crystal & symmetry & theory & volume [Å³ per atom] & measured \\
\hline
orthorhombic vanadium(III) oxide chloride & Pmmn, no. 59 & vdW-DF2 & 18 & volume 16.44 Å³/atom (diffraction) \\